{"formula": "Tm3NiAl3Si2", "sg": "#189", "xc": "r²SCAN", "V/N [Å3/atom]": 18.0}
{"formula": "Zn5Al3CrTa3N12", "sg": "#7", "xc": "r²SCAN", "K0 [GPa]": 170}
{"formula": "inverse Heusler Fe2CoGe", "xc": "r²SCAN", "V/N [Å3/atom]": 11.5}
{"formula": "Zr", "sg": "#191", "case": "spin polarisation off", "xc": "r²SCAN", "formation energy [eV per atom]": 0.25}
{"formula": "HgMoO4", "sg": "#15", "xc": "HSE", "computed energy gap [eV]": 3.52}
{"formula": "Tc3Ge5", "sg": "#118", "xc": "r²SCAN", "density ρ [g/cc]": 8.93, "energy above the convex hull of competing phases [meV/atom]": 13, "cohesive energy [eV per atom]": 4.97, "DOS at the Fermi level [per eV per atom]": 0.42}
{"formula": "Ti3TaN4", "sg": "#221", "case": "(1 0 0) surface plane, slab: large", "xc": "the study of adsorption in BEEF-vdW (on RPBE's structures)", "Bayesian error estimate σ for the adsorption energy of hydrogen (BEEF-vdW) [eV]": 0.20}
{"formula": "Zr4Tl4C3", "sg": "#166", "xc": "r²SCAN", "density ρ [g/cc]": 9.40, "cohesive energy [eV per atom]": 5.52, "DOS at the Fermi level [per eV per atom]": 0.24}
{"formula": "LiFeIr3Al", "sg": "Amm2", "case": "(001) surface", "xc": "r²SCAN", "surface energy σ [J m⁻²]": 2.26}
{"formula": "ZnBe4Se5", "sg": "#4", "xc": "DD-r2SCANH with spin-orbit coupling", "lowest direct band-to-band transition energy minus band gap in DD-r2SCANH [eV]": 0.37}
{"formula": "Ni2Al3Si", "sg": "P-3m1", "xc": "r²SCAN", "net magnetic moment μ [μB per atom]": 0.00}
{"formula": "BaSr3Te2Se2", "sg": "#129", "xc": "r2SCAN+rVV10", "G [GPa]": 25, "elastic modulus (E) [GPa]": 61}
{"formula": "MgAl2O4", "sg": "#51", "expt.": "MgAl2O4 (Fd-3m): volume 9.45 Å³/atom (diffraction)", "xc": "r²SCAN", "V/N [Å3/atom]": 9.5}
{"formula": "YNi2", "sg": "#191", "case": "(11-22) surface plane", "xc": "r²SCAN", "remark": "on (11−22), next to Ni and Y", "r²SCAN barrier height Eb for dissociative chemisorption of gaseous CH4 [eV]": 0.69, "r2SCAN CH4* dissociation barrier [eV]": 0.92, "ETS(CH4 dissociation, r²SCAN) [eV]": 0.69, "r²SCAN co-adsorption energy of adjacent CH4 fragments [eV]": -0.61}
{"formula": "CrSn3Ge12Te16", "sg": "#160", "xc": "r²SCAN", "remark": "the magnetic order is undecided", "largest atom-resolved magnetic moment [Bohr magnetons]": 3.85, "Js [T]": 0.05, "modulus of the electron spin polarization P(EF) [%]": 100, "energy gain of the FM state over the most stable alternative spin configuration [meV per magnetic atom]": -0.6}
{"formula": "Ti4CuAu3", "sg": "#25", "xc": "GGA-PBEsol", "V/N [Å3/atom]": 15.7}
{"formula": "Sr2BeSi", "sg": "R3m", "xc": "r²SCAN", "V/N [Å3/atom]": 29.9}
{"formula": "Ta6Nb2C5As4", "sg": "P2/m", "case": "no spin", "xc": "r²SCAN", "computed energy gap [eV]": 0.00}
{"formula": "CrSn3Ge3Te7", "sg": "#146", "xc": "r²SCAN", "formation energy [eV per atom]": -0.13}
{"formula": "Os3Ga2Sb5", "sg": "#217", "xc": "r2SCAN+rVV10", "formation energy [eV per atom]": -0.06}
{"formula": "(CO2)3(BCl3)", "sg": "#1", "xc": "r2SCAN+rVV10", "V/N [Å3/atom]": 18.3}
{"formula": "Bi2Ti2O7", "sg": "#9", "case": "(1 0 -1) surface plane", "xc": "r²SCAN", "surface energy σ [J m⁻²]": 0.84}
{"formula": "Ti4Ge2N3", "sg": "#194", "xc": "r²SCAN", "density ρ [g/cc]": 5.86, "energy above the convex hull of competing phases [meV/atom]": 63, "cohesive energy [eV per atom]": 5.93, "DOS at the Fermi level [per eV per atom]": 0.45}
{"formula": "Ta4SbAs3", "sg": "#25", "xc": "r2SCAN+rVV10", "density ρ [g/cc]": 12.25, "energy above the convex hull of competing phases [meV/atom]": 86, "cohesive energy [eV per atom]": 6.09, "DOS at the Fermi level [per eV per atom]": 0.10}